[DD-RSH-CAM] Ge1 S4 Sb2 (space group R3̄m): calculated band gap = 0.6 eV
[HSE12s] Fe2 Sb2 Sr1 (space group P3̄m1), lattice parameters set to SrMn₂Sb₂ values (remark: doubtful: it relaxed to a cell whose proportions differ from the given one's by over 8%): calculated band gap = 0.0 eV
[HSE] Ca5 F4 N4 Sr3 (space group Cm): calculated band gap = 2.7 eV
[WC] CuHg2BS4 (space group I-4) (remark: doubtful: the gap is so narrow that the bands may be crossed or inverted): calculated band gap = 0.1 eV
[r2SCAN+D3(BJ)-ATM] ScGaAl2N4 (space group P3m1), +1% uniaxial strain along [0001]: calculated band gap = 3.2 eV
[GGA-PBEsol] tetragonal lead titanate, +1.5% shear, axes [001] and [100]: calculated band gap = 1.7 eV
[M08-SO] Br4 Ra1 Sr1 (space group R3̄m), +3% biaxial strain parallel to (0001), zero out-of-plane strain: calculated band gap = 6.2 eV
[WC] Ir1 Li1 S2 (space group P3̄m1): calculated band gap = 1.1 eV
[HISS] Ca2NiPt3 (space group R-3m): calculated band gap = 0.0 eV
[AM05] Nb1 O4 Sr2 (space group I4/mmm), P = 10 GPa: calculated band gap = 0.0 eV
[HSE06+D3] C3 F1 N1 (space group P2₁/m): calculated band gap = 6.0 eV
[PBEsol+D3(BJ)] fluorite-type strontium chloride (space group Fm3̄m): calculated band gap = 5.3 eV [experimental value: band gap 7.5 eV (Cl K and L2)]
[HSE] F6 Ni1 Rh1 (space group R3̄), +2.4% biaxial strain parallel to (0001), zero out-of-plane strain: calculated band gap = 2.1 eV
[vdW-DF3-opt1] Nb5Ni (space group Cmmm), at 10 GPa: calculated band gap = 0.0 eV
[PBEsol+SOC] Gd6 O12 Te1 (space group R3̄): calculated band gap = 2.1 eV
[BEEF-vdW] Bi3 O2 Sb1 Te4 (space group Cm): calculated band gap = 0.7 eV
[HSE] CsKH2I4 (space group I422), at 2 GPa: calculated band gap = 4.6 eV
[r2SCAN+SOC] Cu2 Hf1 (space group P6/mmm), +2.25% (0001) biaxial strain: calculated band gap = 0.0 eV
[HSE06+D3(BJ)] AsO2 (space group Im-3m): calculated band gap = 0.0 eV
[PBE0] InScAl3N5 (space group R3m): calculated band gap = 3.4 eV
[HISS] BaSrNb2O6 (space group Fm-3m), at 10 GPa: calculated band gap = 0.0 eV
[rev-vdW-DF2] Ni1 Zr3 (space group P4/mmm): calculated band gap = 0.0 eV
[HSEsol] Co2 Ga1 Ge2 (space group P3̄m1): calculated band gap = 0.0 eV
[GGA-PBEsol] BaSrFe2N6 (space group Fm-3m): calculated band gap = 0.0 eV
[GGA-PBEsol] ZrS (zirconium monosulfide) (space group P4/nmm), +1.6% (110) biaxial strain: calculated band gap = 0.0 eV [experimental value: unstrained ZrS (NaCl type, Fm-3m): band gap 0 eV (a metal, no gap)]
[B3PW91] β-gallium oxide, -1% (001) biaxial strain: calculated band gap = 4.5 eV [experimental value: unstrained Ga2O3 (beta, monoclinic, C2/m): band gap 4.6 eV (powder, 300 K, diffuse reflectance)]
[GGA-PBEsol] La2TiNbGe2 (space group P-4m2), +2% biaxial strain in the (001) plane, other dimensions held: calculated band gap = 0.0 eV
[HSEsol] Co1 Cu2 N1 Pd1 (space group P4/mmm), -4.5% (001) biaxial strain: calculated band gap = 0.0 eV
[sX-LDA] Zr3TiP2Te4 (space group Pm), on the lattice of Zr3TiP2Se4: calculated band gap = 0.0 eV
[HISS] Au2 Nb3 Ta1 (space group Amm2): calculated band gap = 0.0 eV
[SOGGA] C1 Hf1 In1 Ti2 (space group P4/mmm): calculated band gap = 0.0 eV
[DFT-LDA] Au1 Ba1 Na1 Se1 Te1 (space group P2), [010] axis strained uniaxially by -0.8%: calculated band gap = 1.8 eV